Zn₂LaSrSi₂ (C2/m, No. 12) | DFT (r2SCAN) | cell volume per atom 23 A^3/atom
SnTe (Pm-3m), at 8 GPa | WC | cell volume per atom 25 A^3/atom; vs experiment: SnTe (Fm-3m) at ambient pressure: volume 31.55 Å³/atom (diffraction)
tungsten digermanide (I4/mmm, No. 139), +2.4% biaxial strain in the (001) plane | hybrid DFT (HSE06) | cell volume per atom 16 A^3/atom
MgNaSbCl₆ (P312, No. 149) | MACE-MPA-0+D3(BJ) (machine-learned potential) | cell volume per atom 26 A^3/atom
Ti₂N₂O (Cmc2₁, No. 36) | SevenNet-l3i5+D3(BJ) (machine-learned potential) | cell volume per atom 16 A^3/atom
WZnCa₂O₆ (R3, No. 146) | DFT (PBEsol) | cell volume per atom 12 A^3/atom
Al₂AgS₄ (P-42m, No. 111), +1.5% biaxial strain in the (001) plane | optB88-vdW | cell volume per atom 23 A^3/atom
In₃AlRh₂Cu₂Fe₄Hf₄ (Fmm2, No. 42) | DFT (PBEsol) | cell volume per atom 15 A^3/atom
Zr2CoN2 (I4/mmm) | DFT (r2SCAN) | cell volume per atom 12 A^3/atom
Sc8B2N2Se3S (C2/m) | BEEF-vdW | cell volume per atom 16 A^3/atom
V₄C₃ (R-3m, No. 166) | hybrid DFT (HSE06) | cell volume per atom 9 A^3/atom
Ni₃CuAg₆Ru₆ (Fmm2, No. 42) | DFT (r2SCAN) | cell volume per atom 14 A^3/atom
SnGeSe2 (P4/mmm) | DFT (r2SCAN) | cell volume per atom 25 A^3/atom
cubic perovskite cesium magnesium fluoride, started as I4/mcm | r2SCAN+D3(BJ)-ATM | cell volume per atom 15 A^3/atom
Ag₈Nb (I4/mmm, No. 139) | DFT (PBEsol) | cell volume per atom 17 A^3/atom
Zn₂GeTe₄ (I-42m, No. 121) | DFT (LDA) | cell volume per atom 29 A^3/atom
Cu2ZnGeTe4 (I-4), +0.5% uniaxial strain along [001] | vdW-DF | cell volume per atom 31 A^3/atom
Cu₅NiRh₄ (P3m1, No. 156), -1% biaxial strain in the (0001) plane | DFT (r2SCAN) | cell volume per atom 12 A^3/atom
AuFeCaSi₂ (I-4m2, No. 119) | DFT (PBEsol) (remark: not the ground state) | cell volume per atom 17 A^3/atom
LiLuO₂ (P6₃/mmc, No. 194) | DFT (r2SCAN) | cell volume per atom 14 A^3/atom
Nb₂Ti₃C₄ (C2/m, No. 12) | DFT (PBEsol) | cell volume per atom 11 A^3/atom
La2AgAuO4 (P-1), +2% uniaxial strain along [010] | PET-MAD-S 1.6 (machine-learned potential) | cell volume per atom 18 A^3/atom
Al₂ScLaO₆ (P4/mmm, No. 123), at 3 GPa | DFT (r2SCAN) | cell volume per atom 10 A^3/atom
Sr2Pd3CuBi4 (P-4m2) | MACE-MPA-0 (machine-learned potential) | cell volume per atom 26 A^3/atom
ZnRu₃Si₂ (P4/mmm, No. 123), at 6 GPa | PET-OMat-S (machine-learned potential) | cell volume per atom 13 A^3/atom
SnAg₂SiTe₄ (C2, No. 5) | PET-MAD-S 1.6 (machine-learned potential) | cell volume per atom 34 A^3/atom
dimanganese boride (I4/mcm, No. 140), -1.5% biaxial strain in the (001) plane | DFT (PBEsol) | cell volume per atom 8 A^3/atom; vs experiment: unstrained Mn2B (I4/mcm): volume 9.29 Å³/atom (diffraction)
AuPdTi (I4mm, No. 107), -1% uniaxial strain along [110] | DFT (PBEsol) | cell volume per atom 16 A^3/atom
AlCu₄ (P2₁3, No. 198) | EAM (force field) | cell volume per atom 13 A^3/atom
GaScYN₃ (Imm2, No. 44), at 5 GPa | PET-MAD-S 1.6+D3(BJ) (machine-learned potential) | cell volume per atom 12 A^3/atom
AlCrRh4Ga2 (P4/mmm) | HISS | cell volume per atom 13 A^3/atom
Pd₂PtCoSi₄ (Pm, No. 6) | DFT (PBEsol) | cell volume per atom 14 A^3/atom